Simulation summary

Crystal  Symmetry  System  Theory  Mean atomic volume [Å^3/atom]  experimental value
Cs2La3SbTe4  R-3m  -  r2SCAN+rVV10  41.1  -
NbMo₂O₈  Cm  -  r2SCAN+U  13.9  -
Hf2VN3  C2/m  -  r²SCAN  11.0  -
Ni₂RhTe₂  P2₁/m  -  GGA-PBE  18.5  -
LiAu2Cl3  C2221  -  HSE  27.4  -
CaRuRhZn₃  P6/mmm  -  r²SCAN  16.7  -
manganese antimonate  P321  -  r2SCAN+U  11.9  volume 11.75 Å³/atom (diffraction)
CaAl2Si2O8  P21  -  r²SCAN  12.8  CaAl2Si2O8 (P-1): volume 12.87 Å³/atom (diffraction)
KTbTe₄  P4/nbm  -  GGA-PBE  35.0  -
Ca₆Au₂Pb  Immm  -  r²SCAN  30.7  -
Li₃La₃Sb₄  I-43d  -  r2SCAN+rVV10  25.1  -
Pb2CdF6  P-62m  -  PBE0  14.2  -
W2FeNiB2  Pmn21  -  r²SCAN  10.3  -
Rb₂CuAuC₄  P-3m1  -  r²SCAN  31.6  -
zirconium carbide  P6₃/mmc  -  r²SCAN  13.5  ZrC (Fm-3m): volume 12.98 Å³/atom (298 K, diffraction)
ScNiSi  P4/nmm  no spin  r²SCAN  15.4  ScNiSi (Pnma): volume 14.81 Å³/atom (diffraction)
Mg₂ZnP₂  P-3m1  -  r²SCAN  18.3  -
K8Ni2Se2Cl7  I4/mmm  -  r²SCAN  25.1  -
NiMnAc₂O₆  R-3  -  r2SCAN+U  12.2  -
CoMnI₄  P222₁  -  r2SCAN+U  40.4  -
Na₅Bi₂  R-3m  -  r²SCAN  28.5  -
BaV₂H₆  P6/mmm  -  r²SCAN  10.9  -
K₂TiSiO₅  C2/m  -  r²SCAN  18.2  -
Y₂Co₂Ga  Immm  -  r²SCAN  18.9  -
Y5Sb3  P63/mcm  -  GGA-PBE  27.7  -
Cs₃As₇  P2₁  -  r2SCAN+rVV10  37.0  Cs3As7 (Pbca): volume 36.98 Å³/atom (diffraction)
La5Mg4Al  P4/m  -  r²SCAN  30.6  -
plutonium oxyfluoride  P4/nmm  -  r²SCAN  15.0  -
Ti₅VSb₂  P-4m2  -  r²SCAN  17.3  -
Cs2PtC2  P-3m1  -  r²SCAN  29.2  volume 28.71 Å³/atom (diffraction)
VMoF₅  C2/c  -  r2SCAN+U  17.3  -
KLi2AlF6  P63/m  -  r²SCAN  13.0  -